Formula & Symmetry & System & measured & Theory & Remark & Result \\
\hline
Hf2Mg2SrO7 & #139 & - & - & DD-RSH-CAM & - & theoretical lowest direct band-gap energy E_dir 7.573 eV \\
AlInNbHf & #99 & - & - & DFT-PBEsol & - & bulk modulus B_0 128 GPa \\
silicon disulfide & #58 & - & - & DFT (LDA) & - & theoretical band gap 0.39 eV \\
AlMgCa & #74 & - & - & SevenNet-0 (machine-learned potential) & - & bulk modulus B_0 42 GPa \\
K4HClBr2 & #10 & - & - & DFT-PBEsol & - & ΔH_f -1.46 eV per atom \\
ordered Al1.75In0.25O3 & #6 & - & - & DFT (LDA) & - & average electron effective mass 0.41 m₀ \\
Cd2Si3GeO10 & #2 & - & - & TASK & - & average electron effective mass 0.40 m₀ \\
CsRb4AgO2Te & P4/mmm & - & - & MACE-MPA-0 (machine-learned potential) & - & ΔH_f -1.03 eV per atom \\
CdMg5S2Se2Te2 & #1 & on the lattice of Mg5ZnS2Se2Te2 & - & PET-OMAD-S (machine-learned potential) & without LO-TO splitting & highest phonon wavenumber at q = 0 (without LO–TO splitting) 353 cm-1 \\
Au2AgSn & P4/mmm & - & - & vdW-DF3-opt2 & - & average volume per atom 19.2 Å^3/atom \\
SnHgRb2Te4 & #121 & - & - & PET-OMAD-S (machine-learned potential) & without LO-TO splitting & highest phonon wavenumber at q = 0 (without LO–TO splitting) 184 cm-1 \\
scheelite-type calcium molybdate & - & +3% biaxial strain in the (110) plane, other dimensions held & unstrained CaMoO4 (I41/a): highest zone-centre phonon 877 cm⁻¹ (Raman spectroscopy) & DFT-r2SCAN & without LO-TO splitting & highest phonon wavenumber at q = 0 (without LO–TO splitting) 882 cm-1 \\
silicon & #206 & -1.5% uniaxial strain along [001] & - & SG4 & - & strain energy E_s 2.178 meV per atom; σ (uniaxial, tension positive) -2.469 GPa \\
LaCaTeSe & #160 & - & - & DFT-r2SCAN & - & ρ_calc 5.314 g/cm^3; average nearest-neighbour interatomic distance 3.051 angstrom; lattice parameter along the a axis 4.365 angstrom; c lattice constant 21.90 angstrom; mean distance between the lanthanum site and the 6 closest atoms 3.161 angstrom \\
Ag7Pd & #225 & - & - & DFT-PBEsol & - & D(E) averaged from about 0.2 eV below to about 0.2 eV above E_F 0.244 states/eV per atom; arithmetic mean of the Voigt and Reuss shear moduli 41.75 GPa; Young's modulus (Voigt–Reuss–Hill average) 113.1 GPa; C11 159.6 GPa; C12 114.0 GPa; C44 62.51 GPa \\
SnAg2Sb2 & #166 & - & - & PET-OMat-S (machine-learned potential) & doubtful: it relaxed to a cell whose proportions differ from the given one's by over 8% & average volume per atom 25.1 Å^3/atom \\
ScCaTeSe & #160 & - & - & DFT-r2SCAN & - & average volume per atom 25.5 Å^3/atom \\
ScBr2I & #12 & - & - & rVV10 & doubtful: it relaxed to a cell whose proportions differ from the given one's by over 8% & lowest optical-branch frequency at the BZ center (negative for an imaginary mode) -180.3 cm-1 \\
Al2Pt5Sc & #139 & on the lattice of YPt5Al2 & - & DFT (LDA) & - & D(E) averaged from about 0.2 eV below to about 0.2 eV above E_F 0.216 states/eV per atom \\
InScCu2O2Te2 & P4mm & at 5 GPa & - & PET-OMat-S (machine-learned potential) & - & average volume per atom 17.0 Å^3/atom \\
AlBAs2 & R3m & +2% biaxial strain in the (0001) plane & - & PET-MAD-S 1.6+D3(BJ) (machine-learned potential) & - & average lattice thermal conductivity at 300 K 73.40 W/(m·K); phonon thermal conductivity perpendicular to the c-axis at 300 K 70.45 W/(m·K); κ_ph ∥ c at 300 K 79.28 W/(m·K); mean κ_lat of the monoisotopic crystal at T = 300 K 74.14 W/(m·K) \\
SnHf2Ba3O9 & #164 & - & - & LDA+U & - & average electron effective mass 0.73 m₀ \\
YAgTe2 & #160 & - & - & vdW-DF-C09 & - & theoretical lowest direct band-gap energy E_dir 0.810 eV \\
tungsten trioxide & #129 & - & volume 13.83 Å³/atom (diffraction) & rev-vdW-DF2 & - & average volume per atom 13.9 Å^3/atom \\